Simulation summary

ordered Al0.5Ga0.5VO4 (space group C2/m)
functional: r2SCAN+D3(BJ)-ATM
average volume per atom: 11.0 Å3/atom

Ga3Al3P2Sb4 (space group P3m1)
functional: r2SCAN meta-GGA
average volume per atom: 26.1 Å3/atom

Sn2S3 (ditin trisulfide) (space group C2/m)
functional: r2SCAN+rVV10
average volume per atom: 23.1 Å3/atom
observed: Sn2S3 (Pnma): volume 23.34 Å³/atom (diffraction)

MgPt2Al (space group I4/mmm)
functional: vdW-DF3-opt1
average volume per atom: 14.7 Å3/atom

ordered In0.5Ga0.5As0.5P0.5 (space group P-4m2), -1.5% uniaxial strain along [001]
functional: r2SCAN+D3(BJ)-ATM
average volume per atom: 23.8 Å3/atom

Ba2Cu3S5 (space group Cmmm), +1% biaxial strain in the (001) plane
functional: HISS
remark: doubtful: it relaxed to a cell whose proportions differ from the given one's by over 8%
average volume per atom: 25.2 Å3/atom

Pt3S2 (space group R32)
functional: r2SCAN meta-GGA
average volume per atom: 17.1 Å3/atom

In2BiSbS2 (space group Cm)
functional: r2SCAN+D3(BJ)
average volume per atom: 29.8 Å3/atom

Sn3SiGe4 (space group P-43m)
functional: r2SCAN meta-GGA
average volume per atom: 26.7 Å3/atom

NiGaAl (space group F-43m)
functional: r2SCAN+rVV10
average volume per atom: 14.7 Å3/atom

Ti2Ru3Al (space group P4/mmm), +3.6% biaxial strain in the (001) plane
functional: HSE06 hybrid DFT
average volume per atom: 14.6 Å3/atom

Cs2RbCl3 (space group P-3m1)
functional: r2SCAN meta-GGA
average volume per atom: 40.5 Å3/atom

LaSbO3 (space group R3m)
functional: PET-OMAD-S (machine-learned potential)
average volume per atom: 21.1 Å3/atom

ordered Au2Te0.5Se0.5 (space group P4mm)
functional: vdW-DF3-opt1
average volume per atom: 24.8 Å3/atom

Mg6LaHf (space group P4/mmm)
functional: TPSS
average volume per atom: 23.8 Å3/atom

AlB2-type tantalum diboride (space group P6/mmm)
functional: r2SCAN meta-GGA
average volume per atom: 9.1 Å3/atom
observed: volume 8.98 Å³/atom (diffraction)

YIrAl (space group P-62m)
functional: PET-OMAD-S (machine-learned potential)
average volume per atom: 18.6 Å3/atom

PdPt (space group C2/m)
functional: EAM (force field)
average volume per atom: 14.7 Å3/atom

K2FeGeTe4 (space group I-42m), +1% uniaxial strain along [001]
functional: r2SCAN meta-GGA
average volume per atom: 33.1 Å3/atom

Ca2PdNiZn (space group Imm2), at 20 GPa
functional: optB86b-vdW
average volume per atom: 16.4 Å3/atom

Al2PAs (space group R-3m), +2.4% biaxial strain in the (0001) plane
functional: DFT-LDA
average volume per atom: 17.1 Å3/atom

Ga3AsS2 (space group Immm)
functional: HSE06 hybrid DFT
average volume per atom: 18.1 Å3/atom

beta-SrHN
functional: PET-MAD-S 1.6 (machine-learned potential)
average volume per atom: 13.8 Å3/atom

ZnY2 (space group P4/mmm)
functional: r2SCAN meta-GGA
average volume per atom: 26.4 Å3/atom

ordered Ga0.25Al0.75N (space group P-43m), +1.5% biaxial strain in the (111) plane
functional: PET-OMAD-S+D3(BJ) (machine-learned potential)
average volume per atom: 10.8 Å3/atom

L12 TiIr3
functional: MACE-MPA-0 (machine-learned potential)
average volume per atom: 14.6 Å3/atom
observed: volume 14.36 Å³/atom (diffraction)

PbSiGe6 (space group I-4)
functional: r2SCAN meta-GGA
average volume per atom: 24.3 Å3/atom

NbO-type tungsten mononitride
functional: rev-vdW-DF2
average volume per atom: 11.5 Å3/atom
observed: WN (P-6m2): volume 10.23 Å³/atom (diffraction)

H4GeNCl3 (space group R3), at 2 GPa
functional: PBEsol+D3(BJ)
average volume per atom: 14.5 Å3/atom

TaNi6In (space group P-6m2)
functional: r2SCAN meta-GGA
average volume per atom: 12.2 Å3/atom

ScTiB4 (space group Immm)
functional: GGA-PBEsol
average volume per atom: 9.1 Å3/atom

alpha-titanium, -0.5% uniaxial strain along [11-20]
functional: AM05
average volume per atom: 16.6 Å3/atom
observed: unstrained Ti (P63/mmc): volume 17.64 Å³/atom (diffraction)